Calculated properties

Within r²SCAN+rVV10, tetragonal Ru2Rh4In5Ga [I4mm] (+1% uniaxial strain along [110]) is found to have a volume of 15.8 Å³/atom. Within PBEsol, Ru2AgGa4 [I4/mmm] is found to have a density of states within about 0.2 eV of the Fermi level of 0.449 states/eV per atom, a shear modulus (Hill average) of 50.12 GPa, a Young's modulus (Hill average) of 135.4 GPa, an elastic constant C11 of 178.0 GPa, an elastic constant C12 of 155.6 GPa and an elastic constant C13 of 109.5 GPa. AuSbO2 [P21/m] was studied in OFR2, where its hole mass (harmonic mean over directions) equals 1.545 m_e. rhombohedral HfNbC2 [R3m] (on the lattice of TiNbC2) was studied in r²SCAN (remark: without LO-TO splitting), where its highest zone-center phonon frequency equals 781 cm-1. tetragonal Sc2RhNi [P4/mmm] was studied in optB86b-vdW, where its formation energy equals -0.77 eV/atom. Within PBEsol, Rb2CaMgSb2 [P-4m2] is found to have a lowest optical phonon at the zone centre (negative if imaginary) of 58.16 cm⁻¹. tetragonal Cu2InAlS4 [I-42m] (-4.5% uniaxial strain along [001]) was studied in r²SCAN, where its volume equals 19.4 Å³/atom. Within r²SCAN, orthorhombic InCuSb2 [Cmmm] is found to have a theoretical band gap of 0.00 eV. trigonal NbZr5C6 [P-3m1] was studied in HSE06, where its volume equals 12.5 Å³/atom. rhombohedral Sn4GeSi3 [R3m] was studied in SevenNet-l3i5 (machine-learned potential), where its formation energy equals 0.14 eV/atom. Within PBEsol, rhombohedral Au [R-3m] is found to have a phonon-limited resistivity at 300 K of 2.9 μΩ cm. Experiment gives Au (fcc, Fm-3m) a resistivity of 2.2 μΩ cm (300 K). trigonal MgCd2Zn3Te6 [P3m1] was studied in MACE-MPA-0 (machine-learned potential), where its lowest optical phonon at the zone centre (negative if imaginary) equals 19.85 cm⁻¹. Within PBEsol, Ga4C2SSe [I-4] is found to have a mean electron effective mass of 0.30 m_e. Within HSE06, BaSrGa2Si2 [P4mm] is found to have a formation energy of -0.27 eV/atom. Within MS-PBEl, WRu4Al3 [I4/mmm] is found to have a density of states within about 0.2 eV of the Fermi level of 0.307 states/eV per atom. Within r²SCAN, cubic SrCd3O4 [Pm-3m] is found to have a volume of 14.0 Å³/atom. Within PBEsol, monoclinic SnSe2O6 [P21/c] (+1.2% biaxial strain in the (100) plane) is found to have a theoretical band gap of 3.23 eV. Within PBEsol, monoclinic Ca4Sn2TeSe5 [C2/m] (remark: doubtful: it relaxed to a cell whose proportions differ from the given one's by over 8%) is found to have a bulk modulus of 50 GPa. Within r²SCAN, rhombohedral CoPtF6 [R-3] (-0.8% biaxial strain in the (10-10) plane) is found to have a volume of 12.2 Å³/atom. Experiment gives unstrained CoPtF6 (R-3) a volume of 12.46 Å³/atom (diffraction). SrCF [C2/m] was studied in r²SCAN, where its lattice constant a equals 7.197 Å, its lattice constant b equals 4.097 Å, its lattice constant c equals 7.235 Å, its density equals 3.711 g/cm³, its mean distance to the nearest neighbour equals 2.076 Å and its β of the conventional cell equals 95.52 °. Ga4Sb3P [P-43m] (-3% uniaxial strain along [111]) was studied in PBEsol (remark: without LO-TO splitting), where its highest zone-center phonon frequency equals 325 cm-1. Within PBEsol, rhombohedral HgZn3S3Se [R3m] (remark: doubtful) is found to have a mean electronic relative permittivity of 7.546 and a long-wavelength refractive index (mean over directions) of 2.747. tetragonal Ag2InGaSe4 [I-42m] was studied in r²SCAN+D3(BJ)-ATM, where its mean electron effective mass equals 0.06 m_e. tetragonal La2Zr2O5S2 [I4/mmm] (at 6 GPa) was studied in PBEsol, where its lowest optical phonon at the zone centre (negative if imaginary) equals 52.07 cm⁻¹. Within MS1, trigonal CaRh2O6 [P-31m] is found to have a net magnetic moment of 0.44 μB/atom. tetragonal BaYAu2 [P4/mmm] was studied in HSE06, where its lowest optical phonon at the zone centre (negative if imaginary) equals 51.33 cm⁻¹. Within PBEsol, RbGaAsH [P3m1] (on the lattice of RbAlAsH) is found to have a theoretical band gap of 0.88 eV. tetragonal HfTiAu [P4/nmm] was studied in MACE-MPA-0 (machine-learned potential), where its elastic constant C44 equals 88.12 GPa, its Poisson's ratio (Hill average) equals 0.348, its longitudinal speed of sound in a polycrystal equals 4.006 km/s, its transverse speed of sound in a polycrystal equals 1.934 km/s and its elastic Debye temperature equals 243.6 K. monoclinic CdSbO2F [P21/m] (+1% biaxial strain in the (100) plane, other dimensions held) was studied in rVV10, where its lowest optical phonon at the zone centre (negative if imaginary) equals -46.91 cm⁻¹. Within PET-MAD-S 1.6 (machine-learned potential), orthorhombic NbVO5 [Pmn21] (+0.8% biaxial strain in the (001) plane) is found to have a volume of 13.3 Å³/atom. orthorhombic Ag2PbSiS2Se2 [Fmm2] was studied in PBEsol, where its mean electron effective mass equals 0.31 m_e. PbCd2ZnSe4 [Pm] (-2.4% biaxial strain in the (001) plane) was studied in HSE06, where its longest distance from Zn to its first shell of neighbours equals 2.555 Å and its strain normal to the (001) plane equals 1.564 %.